DFT results

PET-MAD-S 1.6 (machine-learned potential) gives CdHgS2 in C2 (-1.2% biaxial strain in the (010) plane) a volume of 22 Å³/atom. r2SCAN+D3(BJ) gives trigonal TaMo3S4Se4 in P3m1 a volume of 20 Å³/atom. DFT (PBEsol) gives B11 TiAg in P4/nmm (+2.4% uniaxial strain along [110], other dimensions held) (remark: without LO-TO splitting) a highest zone-center phonon frequency of 294 cm-1. optPBE-vdW gives BaCuGaGe2 in I-4m2 a formation energy of -0.4 eV/atom. Experimentally, unstrained GeTe (Fm-3m) has a volume of 27.27 Å³/atom (diffraction). DFT (PBEsol) gives α-germanium telluride (-0.8% biaxial strain in the (10-10) plane) a volume of 26 Å³/atom. optB86b-vdW gives Sr2SnS3 in C2/c (remark: doubtful) a mean electron effective mass of 0.40 m_e. DFT (PBEsol) predicts that tetragonal AlB2N2P in I-4m2 (+3% uniaxial strain along [110]) has an energy relative to the unstrained cell of 7.751 meV/atom and a uniaxial stress, positive in tension of 9.186 GPa. DFT (PBEsol) predicts that Pb2Sb2O4BrCl in Amm2 (+0.8% uniaxial strain along [001]) has a static dielectric constant of 27. PET-OMat-S (machine-learned potential) gives trigonal Pt9Al2Ga in P-3m1 (remark: without LO-TO splitting) a highest zone-center phonon frequency of 238 cm-1. DFT (PBEsol) gives cubic YScZn2 in Fm-3m a formation energy of -0.4 eV/atom. In the lab, SiSe2 (phase not stated) shows a formation enthalpy of -177.6 kJ/mol, or -0.6136 eV/atom (single crystal, 298.15 K, fluorine combustion calorimetry). r2SCAN+D4 gives monoclinic silicon diselenide in P21/c a formation energy of -0.5 eV/atom. GAM gives tetragonal SrScGa in P4/nmm (on the lattice of SrScSn) (remark: doubtful: it relaxed to a cell whose proportions differ from the given one's by over 8%) a density of states within about 0.2 eV of the Fermi level of 1.408 states/eV per atom.